Calculations on a Se dopant on a Sb site (site 1 of 3) in Al4Ga2As3Sb3 (space group #8) (16.7% Se) with PW91 yield a calculated largest spacing between adjacent energy levels near the Fermi level of 0.393 eV and a calculated energy of the lowest unoccupied state relative to the highest occupied state of 0.000 eV.
With rev-vdW-DF2, we obtain for a 2D slab of Bi5SbTe9 a calculated largest spacing between adjacent energy levels near the Fermi level of 0.793 eV and a calculated energy of the lowest unoccupied state relative to the highest occupied state of 0.793 eV.
Calculations on a neutral vacant Ba site in AlLaBaO4 (space group #107) (35-atom cell) with DFT-PBEsol yield a calculated largest spacing between adjacent energy levels near the Fermi level of 3.015 eV and a calculated energy of the lowest unoccupied state relative to the highest occupied state of 0.000 eV.
With DFT (LDA), we obtain for a Sb dopant on a Sn site (site 2 of 2) in Sn3TiO8 (space group #21) (16.7% Sb) a calculated largest spacing between adjacent energy levels near the Fermi level of 1.548 eV and a calculated energy of the lowest unoccupied state relative to the highest occupied state of 0.000 eV.
Calculations on a Ge dopant on a Ga site in GaInO3 (space group #155) (1 in 8) with DFT-PBEsol yield a calculated largest spacing between adjacent energy levels near the Fermi level of 1.357 eV and a calculated energy of the lowest unoccupied state relative to the highest occupied state of 0.000 eV. When undoped GaInO3 (β-Ga2O3 type, C2/m) is measured, the band gap is 3.3 eV (approximate).
Calculations on a neutral vacant O site (site 2 of 4) in NbTaY2O8 (space group #3) (24-atom cell) with HSE06@PBE yield a calculated largest spacing between adjacent energy levels near the Fermi level of 3.598 eV and a calculated energy of the lowest unoccupied state relative to the highest occupied state of 1.846 eV.
With DFT (LDA), we obtain for a neutral vacant Al site (site 4 of 4) in Al4P3Sb (space group #8) (32-atom cell) a calculated largest spacing between adjacent energy levels near the Fermi level of 0.785 eV and a calculated energy of the lowest unoccupied state relative to the highest occupied state of 0.000 eV.
With HSE06@PBE, we obtain for neutral antisite S on the Se sublattice in Ga4Te2SeS (space group #156) (32-atom cell) a calculated largest spacing between adjacent energy levels near the Fermi level of 0.545 eV and a calculated energy of the lowest unoccupied state relative to the highest occupied state of 0.545 eV.
With B3LYP, we obtain for magnesium metasilicate (MgSiO3) (space group #44) a calculated largest spacing between adjacent energy levels near the Fermi level of 6.665 eV and a calculated energy of the lowest unoccupied state relative to the highest occupied state of 6.665 eV. When MgSiO3 (enstatite, Pbca) is measured, the band gap is 8.8 eV (300 K, normal-incidence specular reflectance).
With DFT (LDA), we obtain for WSSe (space group #187) a calculated largest spacing between adjacent energy levels near the Fermi level of 0.829 eV and a calculated energy of the lowest unoccupied state relative to the highest occupied state of 0.829 eV. In the lab, WSSe (P3m1) shows an optical gap of 1.84 eV (film, 1 layer, photoluminescence band centre).
Calculations on a neutral vacant O site (next to 3 Mg and 1 Zn) in ZnCdMgO3 (space group #156) (36-atom cell) with r2SCAN0+D4 yield a calculated largest spacing between adjacent energy levels near the Fermi level of 1.185 eV and a calculated energy of the lowest unoccupied state relative to the highest occupied state of 1.185 eV.
With SCAN, we obtain for a Nb dopant on a W site in tetragonal tungsten(VI) oxide (space group #130) (1 in 8) (remark: doubtful) a calculated largest spacing between adjacent energy levels near the Fermi level of 0.898 eV. In experiments on undoped WO3 (P21/c), the band gap is 2.7 eV.
With r2SCAN+rVV10, we obtain for a neutral vacant O site (site 3 of 4) in Ge3SiO8 (space group #5) (24-atom cell) a calculated largest spacing between adjacent energy levels near the Fermi level of 4.575 eV and a calculated energy of the lowest unoccupied state relative to the highest occupied state of 4.575 eV.
With HSE06@PBE, we obtain for zinc-blende SiGe (space group #216) a calculated largest spacing between adjacent energy levels near the Fermi level of 1.199 eV and a calculated energy of the lowest unoccupied state relative to the highest occupied state of 1.199 eV. Measurements on Si0.5Ge0.5 (alloy, amorphous) find an optical gap of 1.43 eV (film, hydrogenated a-Si,Ge:H, about 50 at.% Ge, magnetron sputtered, Tauc plot).
With PBE+D4, we obtain for a neutral In-on-Ga antisite (site 2 of 2) in In3GaSe4 (space group P3m1) (48-atom cell) a calculated largest spacing between adjacent energy levels near the Fermi level of 0.323 eV and a calculated energy of the lowest unoccupied state relative to the highest occupied state of 0.323 eV.
With PW91, we obtain for a Hg dopant on a Ga site (site 1 of 2) in AlGa2N3 (space group #186) (1 in 12) a calculated largest spacing between adjacent energy levels near the Fermi level of 1.716 eV and a calculated energy of the lowest unoccupied state relative to the highest occupied state of 0.000 eV. Measurements on AlGa2N3 (alloy, P63mc) find a band gap of 4.09 eV (film, photoluminescence peak).
With HSEsol, we obtain for a neutral W-on-Mo antisite in WMoSe2Te2 (space group P3m1) (24-atom cell) a calculated largest spacing between adjacent energy levels near the Fermi level of 0.978 eV and a calculated energy of the lowest unoccupied state relative to the highest occupied state of 0.978 eV.
Calculations on TlScS2 (space group #194) with PBE0 yield a calculated largest spacing between adjacent energy levels near the Fermi level of 2.135 eV and a calculated energy of the lowest unoccupied state relative to the highest occupied state of 2.135 eV. When it is measured, the band gap is 1.51 eV (optical).
Calculations on an Al dopant on a Ga site in gallium arsenide (GaAs) (1 in 16) with HSE06@PBE yield a calculated largest spacing between adjacent energy levels near the Fermi level of 0.863 eV and a calculated energy of the lowest unoccupied state relative to the highest occupied state of 0.863 eV. When undoped GaAs (F-43m) is measured, the band gap is 1.42 eV (300 K).
Calculations on a neutral Li interstitial in Na6Cl5I (space group #65) (24-atom cell) with DFT-PBEsol yield a calculated largest spacing between adjacent energy levels near the Fermi level of 4.313 eV and a calculated energy of the lowest unoccupied state relative to the highest occupied state of 0.000 eV.
Calculations on cubic STO with PBE+U yield a calculated largest spacing between adjacent energy levels near the Fermi level of 2.260 eV and a calculated energy of the lowest unoccupied state relative to the highest occupied state of 2.260 eV. Experiment gives it a band gap of 3.2 eV (298 K).
Calculations on Cl substituting for S (site 3 of 4) in HfSnS4 (space group P3m1) (1 in 16) with rev-vdW-DF2 yield a calculated largest spacing between adjacent energy levels near the Fermi level of 1.050 eV and a calculated energy of the lowest unoccupied state relative to the highest occupied state of 0.000 eV.
Calculations on C substituting for N (next to 3 Ti) in Ti3Sn3N8 (space group P-6) (12.5% C) with DFT-PBEsol yield a calculated largest spacing between adjacent energy levels near the Fermi level of 0.657 eV and a calculated energy of the lowest unoccupied state relative to the highest occupied state of 0.000 eV.
Calculations on Cu substituting for Zr in HfZrO4 (space group P21) (1 in 4) with DFT-PBE yield a calculated largest spacing between adjacent energy levels near the Fermi level of 3.410 eV and a calculated energy of the lowest unoccupied state relative to the highest occupied state of 0.223 eV.
Calculations on a neutral vacant O site in t-zirconium dioxide (24-atom cell) with HSE03 yield a calculated largest spacing between adjacent energy levels near the Fermi level of 3.495 eV and a calculated energy of the lowest unoccupied state relative to the highest occupied state of 1.739 eV. In the lab, undoped ZrO2 (tetragonal, P42/nmc) shows a band gap of 5.8 eV.
With DFT-PBE, we obtain for a neutral vacant Te site (site 2 of 3) in HgCd5S3Te3 (space group #6) (24-atom cell) a calculated largest spacing between adjacent energy levels near the Fermi level of 0.415 eV and a calculated energy of the lowest unoccupied state relative to the highest occupied state of 0.415 eV.
Calculations on Al substituting for Si in YScSi2O7 (space group C2) (1 in 6) with PBE0 yield a calculated largest spacing between adjacent energy levels near the Fermi level of 4.927 eV, a calculated energy of the lowest unoccupied state relative to the highest occupied state of 2.431 eV, a net spin magnetization integrated over the cell of 1 Bohr magnetons and a max. atomic spin moment ms of 0.635 Bohr magnetons.
Calculations on a neutral vacant Ti site in TiGeO4 (space group #65) (24-atom cell) with PBE0 (remark: doubtful: the moment doesn't fit the electron count, so bands are partly filled on this k-mesh) yield a calculated largest spacing between adjacent energy levels near the Fermi level of 2.316 eV, a calculated energy of the lowest unoccupied state relative to the highest occupied state of 0.000 eV, a net spin magnetization integrated over the cell of 3.749 Bohr magnetons and a max. atomic spin moment ms of 0.660 Bohr magnetons.
With DFT-PBE, we obtain for a Nb dopant on a Zr site (site 2 of 2) in Zr3HfO8 (space group #115) (1 in 12) a calculated largest spacing between adjacent energy levels near the Fermi level of 3.339 eV and a calculated energy of the lowest unoccupied state relative to the highest occupied state of 0.000 eV.
Calculations on neutral antisite P on the As sublattice (site 1 of 2) in Ga3PAs2 (space group #156) (under -0.75% of biaxial strain in the (0001) plane ({111} on the underlying cubic axes), 24-atom cell) with HSE06@PBE yield a calculated largest spacing between adjacent energy levels near the Fermi level of 1.426 eV and a calculated energy of the lowest unoccupied state relative to the highest occupied state of 1.426 eV.
Calculations on N substituting for O in a sheet of Tl2O (11.1% N) with HSE06@PBE yield a calculated largest spacing between adjacent energy levels near the Fermi level of 0.949 eV, a calculated energy of the lowest unoccupied state relative to the highest occupied state of 0.949 eV, a net spin magnetization integrated over the cell of 1 Bohr magnetons and a max. atomic spin moment ms of 0.221 Bohr magnetons.
With DFT-PBEsol, we obtain for a Cl dopant on an O site (next to 1 Lu and 3 Y) in ScLuY2O6 (space group #156) (1 in 18) a calculated largest spacing between adjacent energy levels near the Fermi level of 3.478 eV and a calculated energy of the lowest unoccupied state relative to the highest occupied state of 0.000 eV.